orthorhombic intermetallic Ba4ScRh5 (space group Cmmm)
functional: r²SCAN
remark: the magnetic order is undecided
largest atomic moment: 0.26 μB
magnetisation: 0.02 T
size of the spin polarisation at Fermi level: 10 %
lead of parallel spins over the best other order: 0.0 meV per magnetic atom

10^17.85 cm⁻³ Be-doped GaAs from growth at 900 °C and anion share 0
functional: VASP (PBEsol with hybrid band edges)
log10 of the holes per cm³: 17.80
acceptor level: 0.0202 eV
log10 of the compensating charge per cm³: 13.86
supersaturation: -0.769 eV

tetragonal Ba2 Cu1 I1 O2 (space group I4/mmm)
functional: r²SCAN+rVV10
density: 5.89 g/cm³
cohesive energy: 4.76 eV/atom

tetragonal intermetallic Th4Rh4PbSn (space group P4/m)
functional: r²SCAN
volume: 23.1 Å³ per atom

K2HfTeO6 (space group Fm-3m)
functional: r²SCAN+rVV10
density: 6.26 g/cm³
energy above competing phases: -76 meV/atom
cohesive energy: 5.17 eV/atom

orthorhombic intermetallic RhZnGa (0 1 0) (space group Fdd2)
functional: PET-MAD, on a structure that it relaxed and DFT didn't
adsorption energy of C by a learned potential, which relaxed the structure: 2.86 eV
adsorption energy of CH3 by a learned potential, which relaxed the structure: 0.57 eV
adsorption energy of C less that of CH3 by a learned potential, which relaxed the structure: 2.29 eV

monoclinic K2 O6 P1 V1 (space group P2_1/m)
functional: r²SCAN
volume: 14.9 Å³ per atom
expt.: K2 O6 P1 V1 (P21/c): volume 16.20 Å³/atom (296 K, diffraction)

tetragonal intermetallic Sm2NiBi4 (space group P-4m2)
functional: r²SCAN
density: 10.16 g/cm³
energy above competing phases: 22 meV/atom
states at Fermi level: 0.47 per eV per atom

orthorhombic intermetallic Ba2PtAg (0 0 1) (space group Pmmn)
functional: r²SCAN
work function: 1.97 eV

trigonal Sr3MgV2O9 (strontium magnesium vanadium oxide) (space group P-3m1), compare: mixture
functional: PBEsol
volume in PBEsol: 11.46 Å³ per atom
formation energy in PBEsol: -2.834 eV per atom

zinc-blende BeTe
functional: r²SCAN+rVV10
volume: 22.4 Å³ per atom

tetragonal C1 N2 Zn1 (space group I-42d)
functional: r²SCAN+rVV10
density: 3.42 g/cm³
energy above competing phases: -121 meV/atom
cohesive energy: 4.91 eV/atom

tetragonal intermetallic Nd3Lu4Mg13 (space group P4mm)
functional: r²SCAN
volume: 25.7 Å³ per atom

RuB2-type OsB2
functional: r²SCAN+rVV10
density: 12.88 g/cm³
energy above competing phases: -2 meV/atom
cohesive energy: 7.29 eV/atom
states at Fermi level: 0.18 per eV per atom
expt.: density 12.828 g/cm³ (X-ray)

rhombohedral Br2 F4 La1 Lu1 (space group R3m)
functional: r²SCAN+D3
volume: 18.5 Å³ per atom

Ge, doped with 10^20.47 cm⁻³ Ga, grown at 900 °C
functional: VASP (PBEsol with hybrid band edges)
log10 of the holes per cm³: 20.47
acceptor level: 0.00817 eV